DFT results

r2SCAN meta-GGA run on PtNi2 (I4_1/amd), (001) slab, 11.0 Å film finished: density of states within about 0.2 eV of the Fermi energy = 1.060 states/eV per atom, spin polarization near the Fermi level = -78.11 %, maximum local spin moment = 0.958 μ_B
HSE06 hybrid DFT run on FeSi-type PtAl finished: density of states within about 0.4 eV of the Fermi energy = 0.192 states/eV per atom
DFT (PBEsol) run on Hf2AsP (R-3m) finished: a = 3.706 Å, unit cell dimension c = 18.45 Å, density = 10.51 g/cc, mean distance to the closest neighbouring atom = 2.594 Å, minimum nearest-neighbour distance = 2.549 Å
SevenNet-0 (machine-learned potential) run on Cd5ZnO6 (C2/m), (010) surface, 14.7 Å film finished: surface energy = 0.94 J m-2
DFT (PBEsol) run on HfNiGe2 (P4/nmm), (100) slab, 9.5 Å film finished: work function = 4.38 eV
HSE06 hybrid DFT run on GaAl6NP6 (Cm), substitutional As impurity at the P site (site 5 of 6), 1 in 18 finished: computed largest energy gap near the Fermi level = 1.553 eV, computed HOMO-LUMO gap = 1.553 eV
r2SCAN meta-GGA run on BaRh2B2 (I4/mmm) finished: a = 3.911 Å, unit cell dimension c = 11.43 Å, density = 6.926 g/cc, mean distance to the closest neighbouring atom = 2.373 Å, minimum nearest-neighbour distance = 2.100 Å [lab value: a = 3.915, c = 11.25 Å (diffraction)]
DFT (PBEsol) run on titanium dichloride (TiCl2), substitutional Sc impurity at the Ti site in a sheet, 1 in 12 finished: work function = 4.28 eV
r2SCAN meta-GGA run on Ge2Si2C (Imm2), (100) slab, 5.4 Å film finished: surface energy = 1.28 J m-2
MACE-MPA-0 (machine-learned potential) run on MnFe2Pt8 (C2/m), (001) slab, 11.8 Å film finished: surface energy = 2.04 J m-2
HSE06 hybrid DFT run on Ga4BAs5 (R3m), neutral B vacancy defect, 40-atom cell, from the pure elements (remark: doubtful: it includes the strain energy of another functional's geometry) finished: ΔEf = 0.95 eV
r2SCAN meta-GGA run on Hf3Cu2Zn3 (P-62m), substitutional Cd impurity at the Cu site, 1 in 6 finished: ΔE_sub = 1.09 eV
HSE06 hybrid DFT run on W3Mo2Ni (Amm2), (010) slab, 6.4 Å film (remark: doubtful: it includes the strain energy of another functional's geometry) finished: surface energy = 3.34 J m-2
DFT (PBEsol) run on Sr2PtPd3Ga4 (P-4m2), Si substituting for Ga (site 1 of 3), 1 in 16 finished: ΔE_sub = -0.03 eV
DFT-LDA run on Y2Pt3CuGe4 (P-4m2), neutral Y vacancy, 30-atom cell, from the pure elements (remark: doubtful: it includes the strain energy of another functional's geometry) finished: ΔEf = 4.47 eV
MS-PBEl run on Sc3PtAu2In3 (P31m) finished: density of states within about 0.4 eV of the Fermi energy = 0.422 states/eV per atom